Simulation summary

Formula; Symmetry; System; observed; Theory; Result
VO2(B); C2/m; -; a = 12.093, b = 3.702, c = 6.433 Å (on the paper's own axes), density 4.05 g/cm³ (VO2(B)); PBE; "unit-cell edge length a 12.00 Å; lattice parameter b 3.714 Å; lattice parameter c 6.433 Å; mass density 4.019 g/cm^3; average nearest-neighbor distance 1.811 Å; lattice parameter β (conventional cell) 107.0 deg"
CdBiO₂Cl; P2₁/m; -; a = 7.588, b = 4.14, c = 6.059 Å (293 K, powder X-ray diffraction, on the paper's own axes); PBE+D3(BJ); "unit-cell edge length a 6.092 Å; lattice parameter b 4.198 Å; lattice parameter c 7.604 Å; mass density 6.759 g/cm^3; average nearest-neighbor distance 2.260 Å; lattice parameter β (conventional cell) 100.8 deg"
Ga5AlN6; Cm; -; -; PBE; "unit-cell edge length a 16.64 Å; lattice parameter b 3.203 Å; lattice parameter c 5.210 Å"
TaMoCN; P3m1; -; -; PBE; "unit-cell edge length a 2.948 Å; lattice parameter c 11.48 Å"
CaCdO2; P4/mmm; under +3.6% of biaxial strain in the (001) plane; -; PBE; "unit-cell edge length a 3.521 Å; lattice parameter c 4.668 Å"
LaOBiTe2; Cmme; As substituting for Te (5-fold site), 1 in 12; -; PBEsol; "unit-cell edge length a 5.978 Å; lattice parameter b 5.991 Å; lattice parameter c 15.72 Å; ⟨dNN⟩ at the dopant site 2.632 Å; change in average atomic volume -1.039 %"
FeTeSe; Pmn2₁; manganese on the iron site (Mn(Fe)), with 12.5% manganese; -; PBE; "unit-cell edge length a 3.751 Å; lattice parameter b 5.050 Å; lattice parameter c 6.047 Å; mean distance between the dopant and its 6 nearest neighbours 2.500 Å; change in average atomic volume 0.660 %"
CaCd2Sb2; P-3m1; -; a = 4.649, c = 7.597 Å (diffraction); PBEsol; "unit-cell edge length a 4.626 Å; lattice parameter c 7.480 Å; mass density 6.091 g/cm^3; average nearest-neighbor distance 2.923 Å; shortest nearest-neighbor distance 2.853 Å"
AlBN2; Cm; Mg substituting for Al (site 2 of 3), 1 in 9; -; PBE+D3(BJ); "unit-cell edge length a 9.393 Å; lattice parameter b 2.786 Å; lattice parameter c 8.211 Å; mean distance between the dopant and its 4 nearest neighbours 2.012 Å; change in average atomic volume 0.711 %"
NbSe₂; P6₃/mmc; -; a = 3.449 Å (2H), density 6.3 g/cm³ (2H); PBE+D3(BJ); "unit-cell edge length a 3.423 Å; lattice parameter c 12.57 Å; mass density 6.530 g/cm^3; average nearest-neighbor distance 2.594 Å; average interlayer spacing 6.285 Å"
AgCuAl; Imm2; -; -; PBEsol; "unit-cell edge length a 3.077 Å; lattice parameter b 3.171 Å; lattice parameter c 8.688 Å"
ordered Zn₀.₂₅Cd₀.₇₅S; P-43m; -; -; r2SCAN; unit-cell edge length a 5.757 Å
TiMo3N2; Imm2; -; -; PBE; "unit-cell edge length a 4.245 Å; lattice parameter b 4.263 Å; lattice parameter c 7.978 Å"
ordered NiGe₀.₅Si₀.₅; Pmc2₁; -; -; PBE; "unit-cell edge length a 3.453 Å; lattice parameter b 5.728 Å; lattice parameter c 5.247 Å; mass density 6.979 g/cm^3; average nearest-neighbor distance 2.316 Å; shortest nearest-neighbor distance 2.289 Å"
HfZr; P-6m2; -; -; PBEsol; "unit-cell edge length a 3.172 Å; lattice parameter c 5.054 Å; mass density 10.17 g/cm^3; average nearest-neighbor distance 3.121 Å; shortest nearest-neighbor distance 3.121 Å"
FeCoF₄; Cmmm; -; -; PBE; "unit-cell edge length a 6.690 Å; lattice parameter b 6.787 Å; lattice parameter c 3.243 Å"